First-principles data

Q: What does HSE give for a neutral Zn antisite on the Sn site (Zn(Sn)) in rhombohedral SnZnS₃ in R3c (supercell size: 30 atoms) (remark: doubtful)?
A: The theoretical widest gap near the Fermi level is 0.776 eV, the net spin moment of the cell is 2 μB and the largest spin moment on one atom is 0.198 μB.

Task: estimate the vdW-DF-cx result for a neutral Pb vacancy (site 3 of 3) in Pb3ZrTi2O9 in P4mm (30-atom cell) (remark: doubtful: the moment doesn't fit the electron count, so bands are partly filled on this k-mesh).
Answer: theoretical widest gap near the Fermi level 1.930 eV and theoretical gap between filled and empty levels 0.000 eV

Q: What does HSEsol give for trigonal ZnHg₃Cd₂Te₆ in P3m1 (remark: doubtful)?
A: The theoretical widest gap near the Fermi level is 0.329 eV.

Q: What does GGA-PBEsol give for GaAl2Sb3 in P3m1?
A: The theoretical widest gap near the Fermi level is 0.390 eV and the theoretical gap between filled and empty levels is 0.390 eV.

Q: What does GGA-PBEsol give for trigonal Mo₂WS₄Se₂ in P3m1?
A: The theoretical widest gap near the Fermi level is 0.558 eV and the theoretical gap between filled and empty levels is 0.558 eV.

Q: What does LAK give for Ta substituting for Nb in ScSi2NbO8 in I-4m2 (1 in 4)?
A: The theoretical widest gap near the Fermi level is 3.430 eV and the theoretical gap between filled and empty levels is 3.430 eV.

Task: estimate the HSEsol result for Br substituting for Cl (next to 1 Sc) in NaScCl4 in Pbcn (1 in 16).
Answer: theoretical widest gap near the Fermi level 4.922 eV and theoretical gap between filled and empty levels 4.922 eV

Task: estimate the GGA-PBEsol result for CuBS2 in I-42d.
Answer: theoretical widest gap near the Fermi level 1.615 eV and theoretical gap between filled and empty levels 1.615 eV
When it is measured, the optical gap is 3.61 eV (at an unstated temperature, by diffuse reflectance, on a powder).

Q: What does HSE06@PBE give for trigonal ordered Ge₀.₂₅Si₀.₇₅ in P3m1?
A: The theoretical widest gap near the Fermi level is 0.724 eV and the theoretical gap between filled and empty levels is 0.724 eV.

Q: What does r²SCAN give for trigonal Zn₂MgO₃ in P31m?
A: The theoretical widest gap near the Fermi level is 2.006 eV and the theoretical gap between filled and empty levels is 2.006 eV.
In the lab, Zn2MgO3 (alloy, P63mc) shows a band gap of 3.99 eV (film, optical transmission).

Q: What does MS2 give for a neutral Cd vacancy (V(Cd)) in Ruddlesden-Popper rubidium tetrachlorocadmate (supercell size: 35 atoms)?
A: The theoretical widest gap near the Fermi level is 3.942 eV and the theoretical gap between filled and empty levels is 0.000 eV.

Task: estimate the DFT-LDA result for orthorhombic ZnCaF₄ in Cmmm.
Answer: theoretical widest gap near the Fermi level 5.089 eV and theoretical gap between filled and empty levels 5.089 eV

Q: What does HSE06@PBE give for trigonal ordered GaTe₀.₂₅Se₀.₅S₀.₂₅ in P3m1?
A: The theoretical widest gap near the Fermi level is 0.975 eV and the theoretical gap between filled and empty levels is 0.975 eV.

Q: What does HSE06@PBE give for trigonal Pb₃S₂Se in P-3m1?
A: The theoretical widest gap near the Fermi level is 0.585 eV and the theoretical gap between filled and empty levels is 0.585 eV.

Task: estimate the HSEsol result for hexagonal BiAgBa in P6₃/mmc.
Answer: theoretical widest gap near the Fermi level 0.284 eV and theoretical gap between filled and empty levels 0.284 eV

Q: What does GGA-PBE give for N-site C (C(N)) (site 1 of 2) in beta-trisilicon tetranitride (6.25% C doping)?
A: The theoretical widest gap near the Fermi level is 2.373 eV and the theoretical gap between filled and empty levels is 0.417 eV.
When undoped Si3N4 (Fd-3m) is measured, the band gap is 4.85 eV (powder, soft X-ray emission and absorption).

Task: estimate the rVV10 result for β-bismuth(I) iodide in C2/m.
Answer: theoretical widest gap near the Fermi level 0.434 eV and theoretical gap between filled and empty levels 0.434 eV
In the lab, it shows a band gap of 0.12 eV (at 316 K, by angle-resolved photoemission, on a single crystal).

Q: What does DFT-LDA give for a neutral Li interstitial defect (Liᵢ) in rhombohedral GeSb₂SeTe₃ in R3m (supercell size: 28 atoms)?
A: The theoretical widest gap near the Fermi level is 0.292 eV and the theoretical gap between filled and empty levels is 0.000 eV.

Q: What does GFN1-xTB (tight binding) give for rhombohedral Ge₄Si₃ in R3m?
A: The theoretical widest gap near the Fermi level is 0.287 eV and the theoretical gap between filled and empty levels is 0.287 eV.

Q: What does r2SCAN+D3(BJ) give for Sn substituting for Bi in SrMg2Bi2 in P-3m1 (25% Sn)?
A: The theoretical widest gap near the Fermi level is 0.718 eV and the theoretical gap between filled and empty levels is 0.000 eV.

Q: What does r²SCAN give for Ta-site Hf (Hf(Ta)) in rhombohedral ordered LiTa₀.₅Nb₀.₅O₃ in R3 (1 in every 4 substituted)?
A: The theoretical widest gap near the Fermi level is 3.798 eV and the theoretical gap between filled and empty levels is 0.000 eV.

Q: What does HSEsol give for a neutral Zn-on-Cd antisite in CdZnSSe in R3m (28-atom cell)?
A: The theoretical widest gap near the Fermi level is 2.259 eV and the theoretical gap between filled and empty levels is 2.259 eV.
Experiment gives Cd0.5Zn0.5S0.5Se0.5 (wurtzite, P63mc) a band gap of 2.43 eV (film, 300 K, optical transmission).

Task: estimate the GGA-PBEsol result for a neutral O vacancy (next to 2 Si) in GeSiN2O in Cm (30-atom cell).
Answer: theoretical widest gap near the Fermi level 3.482 eV and theoretical gap between filled and empty levels 3.482 eV

Q: What does HSE give for trigonal ordered In₀.₇₅Ga₀.₂₅P in P3m1?
A: The theoretical widest gap near the Fermi level is 1.221 eV and the theoretical gap between filled and empty levels is 1.221 eV.
As measured, In0.75Ga0.25P (P63mc) has a band gap of 1.6 eV (nanostructure, 10 K, photoluminescence assigned to band-to-band emission).

Q: What does HSE06@PBE give for trigonal ordered ZnS₀.₅Se₀.₅ in P3m1?
A: The theoretical widest gap near the Fermi level is 2.635 eV and the theoretical gap between filled and empty levels is 2.635 eV.

Q: What does HSE06@PBE give for a neutral P antisite on the As site (P(As)) in trigonal In₃P₂As in P3m1 (supercell size: 24 atoms)?
A: The theoretical widest gap near the Fermi level is 0.962 eV and the theoretical gap between filled and empty levels is 0.962 eV.

Task: estimate the r2SCAN+D3(BJ) result for monoclinic AgSbBr₄ in P2/m.
Answer: theoretical widest gap near the Fermi level 1.655 eV and theoretical gap between filled and empty levels 1.655 eV

Q: What does HSE give for a neutral Se vacancy (next to 3 Sb) in a sheet of GeSb2Se2Te2 (28-atom cell)?
A: The theoretical widest gap near the Fermi level is 0.401 eV and the theoretical gap between filled and empty levels is 0.401 eV.

Q: What does rev-vdW-DF2 give for a neutral S antisite on the Se site (S(Se)) in orthorhombic ordered MoS₁.₅Se₀.₅ in Pmn2₁ (supercell size: 24 atoms)?
A: The theoretical widest gap near the Fermi level is 0.748 eV and the theoretical gap between filled and empty levels is 0.748 eV.
As measured, MoS1.5Se0.5 (alloy, P63/mmc) has an optical gap of 1.79 eV (1 layer, photoluminescence).

Q: What does PBEsol+D3(BJ) give for monoclinic ordered In₀.₄Ga₀.₂Al₀.₄P in Cm?
A: The theoretical widest gap near the Fermi level is 1.176 eV and the theoretical gap between filled and empty levels is 1.176 eV.

Task: estimate the HSE result for a neutral Al antisite on the Y site (Al(Y)) in trigonal AlScYN₃ in P3m1 (supercell size: 24 atoms).
Answer: theoretical widest gap near the Fermi level 1.784 eV and theoretical gap between filled and empty levels 1.784 eV

Task: estimate the HSE result for a neutral native O interstitial (Oᵢ) in monoclinic ordered Hf₀.₅Ti₀.₅O₂ in P2₁ (supercell size: 24 atoms).
Answer: theoretical widest gap near the Fermi level 4.008 eV and theoretical gap between filled and empty levels 4.008 eV
Experiment gives Hf0.5Ti0.5O2 (orthorhombic, Pbcn) an optical gap of 3.42 eV (film, annealed, indirect allowed transition, XPS Hf:Ti 0.38:0.62, optical absorption).